Simulation summary

compound & space group & system & theory & remark & highest phonon wavenumber at q = 0 (without LO–TO splitting) [cm-1] & experiment \\
\hline
ZnThBr$_6$ & C2/m & - & rVV10 & without LO-TO splitting & 188 & - \\
Ga3In2As4Sb & Cm & - & DFT (r2SCAN) & without LO-TO splitting & 252 & - \\
InAlBSb$_3$ & Cm & - & PET-MAD-S 1.6 (machine-learned potential) & without LO-TO splitting & 531 & - \\
KHClI & Pm & at 8 GPa & DFT (r2SCAN) & without LO-TO splitting & 1099 & - \\
In$_6$P$_5$As & Pmm2 & - & DFT (r2SCAN) & without LO-TO splitting & 337 & - \\
Ba2Rh & Fm-3m & - & DFT-PBEsol & without LO-TO splitting & 86 & - \\
BaCu$_2$ & Fd$\bar{3}$m & - & PET-OMAD-S (machine-learned potential) & without LO-TO splitting & 124 & - \\
CaMnRhP$_2$ & I$\bar{4}$m2 & +1% uniaxial strain along [100] & DFT (r2SCAN) & without LO-TO splitting & 391 & - \\
W$_2$IrCu & I4/mmm & - & MACE-MPA-0 (machine-learned potential) & without LO-TO splitting & 200 & - \\
CdAlSbSe & R3m & - & PET-OMAD-S (machine-learned potential) & without LO-TO splitting & 336 & - \\
Ag2CdSiSe3Te & Cm & +1.5% biaxial strain in the (100) plane & DFT-PBEsol & without LO-TO splitting & 382 & - \\
CaMgAgY & F$\bar{4}$3m & - & DFT (r2SCAN) & without LO-TO splitting & 226 & - \\
GeSiO$_4$ & P222$_1$ & - & DFT-PBEsol & without LO-TO splitting & 1072 & - \\
ZrTi$_3$O$_2$S$_2$ & P3m1 & - & DFT-PBEsol & without LO-TO splitting & 458 & - \\
TiCuB & Cmcm & -2.25% biaxial strain in the (001) plane, other dimensions held & DFT (r2SCAN) & without LO-TO splitting & 878 & - \\
PbHgSSe & P6$_3$mc & at 1 GPa & DFT (LDA) & without LO-TO splitting & 220 & - \\
LaMo$_2$Ga$_2$C & P4/mmm & on the lattice of LaMo2Si2C & PET-OMAD-S (machine-learned potential) & without LO-TO splitting & 582 & - \\
cubic AlSb & - & - & DFT (r2SCAN) & without LO-TO splitting & 314 & highest zone-centre phonon = 319 cm⁻¹ (infrared reststrahlen reflectivity) \\
WAlO$_4$ & Cmmm & - & DFT-PBEsol & without LO-TO splitting & 869 & - \\
VFeF$_6$ & R$\bar{3}$ & - & hybrid DFT (HSE06) & without LO-TO splitting & 645 & - \\
Mg$_5$Y$_3$ & I4/mmm & - & PET-OMAD-S (machine-learned potential) & without LO-TO splitting & 231 & - \\
TiZr$_2$S$_2$Se$_4$ & C2/m & +2.25% biaxial strain in the (010) plane & r2SCAN+D3(BJ) & without LO-TO splitting & 316 & - \\
HfSi$_3$C$_4$ & P$\bar{4}$m2 & - & DFT-PBEsol & without LO-TO splitting & 844 & - \\
tetradymite-type Bi$_2$Se$_2$Te & - & +2.4% shear strain between [1-100] and [11-20] & rVV10 & without LO-TO splitting & 158 & unstrained Bi2Se2Te (rhombohedral tetradymite-type, R-3m): highest zone-centre phonon = 159 cm⁻¹ (300 K, polarised micro-Raman) \\